DFT results

crystal; space group; system; method; remark; result; experimental value
Sc2Y2Se3S; Pm; -; HSE06 hybrid DFT; -; "N(E) within ~0.4 eV of E_F 0.233 states/eV per atom; highest Γ-point phonon frequency of the simulation cell 330.2 cm^-1; YScSe2–YScS2 mixing energy (R3m endmembers as reference) -16.58 meV atom⁻¹"; -
SnPd2Li; Fm-3m; -; BEEF-vdW; "doubtful: the pseudopotential, basis or grid may have caused an error; without LO-TO splitting"; highest Γ-point phonon frequency 390 cm^-1; -
Ba3Br2Cl4; Amm2; -; MACE-MPA-0+D3(BJ) (machine-learned potential); -; atomic volume 31 Å³/atom; -
Na2KPO3S; Cm; -1% biaxial strain parallel to (001); r2SCAN meta-GGA; -; "lattice parameter a 7.595 angstrom; lattice parameter b 7.824 angstrom; cell parameter along the c axis 5.496 angstrom; calculated density 2.515 g/cc; average nearest-neighbor distance ⟨d_NN⟩ 1.948 angstrom; shortest bond length from O to its first coordination sphere 1.534 angstrom"; -
1T-platinum diselenide; P-3m1; uniaxially strained by +0.5% along [11-20]; vdW-DF2; -; atomic volume 25 Å³/atom; unstrained PtSe2 (P-3m1): volume = 20.18 Å³/atom (diffraction)
GaSc2YO; P4/mmm; -; r2SCAN meta-GGA; -; "calculated density 4.928 g/cc; average nearest-neighbor distance ⟨d_NN⟩ 2.397 angstrom; lattice parameter a 4.377 angstrom; cell parameter along the c axis 4.654 angstrom; mean bond length between the O site and its 6 nearest neighbours 2.235 angstrom"; -
BeCu2Br4; I-42m; -; PBEsol+D3(BJ); -; electron effective mass 0.26 mₑ; -
manganese aluminum; P4/mmm; at 15 gigapascals; rVV10; -; net spin moment 0.9 Bohr magnetons per atom; -
Au2TaTi5; P-4m2; -; PET-OMat-S (machine-learned potential); -; "C44 64.50 GPa; polycrystalline Poisson's ratio ν (Hill average) 0.276; longitudinal wave speed c_L in a polycrystal 4.997 km s⁻¹; transverse acoustic velocity v_T in polycrystalline form 2.781 km s⁻¹; Debye temperature from elastic constants 359.5 K"; -
Mg7S2Se3Te2; R3m; -; PET-OMAD-S (machine-learned potential); -; "VRH shear modulus G 12.40 GPa; modulus of elasticity (Hill average) 33.96 GPa; C11 63.89 GPa; C12 34.95 GPa; C13 30.09 GPa; C33 71.29 GPa"; -
germanium monosulfide; P3m1; ε_biax = +2% in the (0001) plane, all other strains zero; HSE06 hybrid DFT; -; computed direct gap E_g,dir 2.146 eV; unstrained GeS (Pnma): smallest direct gap = 1.6 eV (single crystal, room-temperature absorption)
Al3LiTi2; Cmmm; fixed Ti2ZnAl3 cell; TPSS; -; N(E) within ~0.2 eV of E_F 0.544 states/eV per atom; -
Al4CuAg2Ir; P3m1; uniaxially strained by +1.6% along [11-20]; rev-vdW-DF2; -; N(E) within ~0.2 eV of E_F 0.237 states/eV per atom; -
Cr8Nb3Ta; P-4m2; -; MS-PBEl; -; atomic volume 14 Å³/atom; -
ScRbO2; P63/mmc; uniaxially strained by +1% along [1-100]; PET-OMAD-S (machine-learned potential); without LO-TO splitting; highest Γ-point phonon frequency 590 cm^-1; -
Pt2NbMg; P4/mmm; -; AM05; -; ΔE_f -0.7 eV/atom; -
AgKCsSb; P21/m; -; HSE06 hybrid DFT; -; lowest q = 0 optical phonon frequency ν_opt (minus sign if imaginary) 41.29 cm^-1; -
PdNiCo4Y6; I4/mmm; -; HSE06 hybrid DFT; -; "N(E) within ~0.4 eV of E_F 0.440 states/eV per atom; electron spin polarization in an energy window around E_F 16.32 %; maximum local spin moment 1.585 Bohr magnetons"; -
NbTiCN; P-3m1; -; r²SCAN-L; -; computed band gap 0.0 eV; -
TeF6; Im-3m; at 8 GPa; CHGNet 0.3.0+D3(BJ) (machine-learned potential); -; lowest q = 0 optical phonon frequency ν_opt (minus sign if imaginary) -154.4 cm^-1; -
LaCsS2; P63/mmc; -; DFT (PBEsol); -; lowest q = 0 optical phonon frequency ν_opt (minus sign if imaginary) 36.61 cm^-1; -
AlInO3; R32; -; PET-MAD-S 1.6+D3(BJ) (machine-learned potential); -; "lowest q = 0 optical phonon frequency ν_opt (minus sign if imaginary) 160.5 cm^-1; mean κ_lat (T = 300 K) 10.21 W/m-K; κ_L perpendicular to c at 300 K 10.36 W/m-K; lattice thermal conductivity parallel to c (300 K) 9.919 W/m-K; isotopically pure lattice thermal conductivity κ_pure at 300 K, averaged over x, y and z 10.22 W/m-K"; -
ZnTiZr; I4mm; -; DFT (PBEsol); without LO-TO splitting; highest Γ-point phonon frequency 246 cm^-1; -
Cs3FrI4; Cmmm; -; r2SCAN meta-GGA; -; "calculated density 3.910 g/cc; average nearest-neighbor distance ⟨d_NN⟩ 3.898 angstrom; lattice parameter a 11.08 angstrom; lattice parameter b 15.65 angstrom; cell parameter along the c axis 5.530 angstrom; mean bond length between the Cs site and its 6 nearest neighbours 3.904 angstrom"; -